At the MACE-MPA-0 (machine-learned potential) level, hexagonal La2Ni8ZnGa in P-6m2, hexagonal shows an elastic stiffness coefficient c44 of 51.20 GPa, a polycrystalline Poisson's ratio ν (Hill average) of 0.316, a longitudinal wave speed cL in a polycrystal of 4.819 km s⁻¹, a transverse sound velocity vt of the polycrystalline aggregate of 2.502 km s⁻¹ and a θD from elastic constants of 338.1 K.
At the DFT (LDA) level, hexagonal SbBN2 in P-6m2, hexagonal shows a density of states within about 0.2 eV of the Fermi energy of 0.399 states/eV per atom and a ⟨vF⟩ of 3.778 10⁵ m/s.
When Ge (Fd-3m) is measured, the volume is 22.64 Å³/atom (298 K, diffraction). At the DFT (LDA) level, 4H-Ge shows a volume of 21.8 Å³ per atom.
According to rev-vdW-DF2, tetragonal PbTi2SnS6 in P4/mmm, tetragonal (remark: doubtful) has a density of states within about 0.2 eV of the Fermi energy of 0.266 states/eV per atom.
At the r²SCAN+D3(BJ) level, trigonal Te in P3121, trigonal shows a min. optical phonon freq. at Γ (imag. as negative) of 88.81 cm⁻¹.
According to SevenNet-l3i5 (machine-learned potential), cubic NbMnCoGa in F-43m, cubic has an incompressibility of 136 GPa.
According to DFT-PBE, monoclinic Rh11PdNi2B6 in Cm, monoclinic has a largest on-site spin moment of 0.000 Bohr magnetons.
At the DFT-r2SCAN level, trigonal LaY2ScO6 in P3m1, trigonal shows a volume of 13.6 Å³ per atom.
According to DFT-PBE, cubic Ba2ZrTiO6 in Fm-3m, cubic has an E − E(P4/mmm) of -10.43 meV/atom.
At the LAK level, Ir2Si3 in P-3m1 (remark: doubtful: it includes the strain energy of another functional's geometry) shows a formation energy per atom of -0.39 eV atom⁻¹.
At the MACE-MPA-0 (machine-learned potential) level, hexagonal InPb2N in P63/mmc, hexagonal shows a GH of 10.52 GPa, a Young's modulus (Voigt–Reuss–Hill average) of 28.66 GPa, an elastic stiffness coefficient c11 of 61.03 GPa, an elastic stiffness coefficient c12 of 29.60 GPa, an elastic stiffness coefficient c13 of 21.97 GPa and an elastic stiffness coefficient c33 of 47.29 GPa.
According to DFT-PBEsol, hexagonal MoRe6Co in P-6m2, hexagonal (+3% biaxial strain in the (11-20) plane) (remark: doubtful: the average over energy may be far from the value at the Fermi level itself, and can even change the other way) has a density of states within about 0.2 eV of the Fermi energy of 0.928 states/eV per atom.
At the rSCAN level, orthorhombic ZrGe2 in Cmcm, orthorhombic (+3.6% uniaxial strain along [100]) shows a density of states within about 0.2 eV of the Fermi energy of 0.255 states/eV per atom.
According to PET-OMat-S (machine-learned potential), trigonal CoCu3In4 in P3m1, trigonal has a volume of 18.8 Å³ per atom.
According to DFT-PBEsol, a free-standing 2D crystal of PdTa2S4Se2 has a cell length a of 3.268 Å, a lattice constant b of 18.23 Å, an avg. NN distance rNN of 2.420 Å and a separation of the outermost nuclei along the surface normal of 3.811 Å.
According to DFT-PBE, a sheet of TiO2 has a calculated energy gap of 2.67 eV.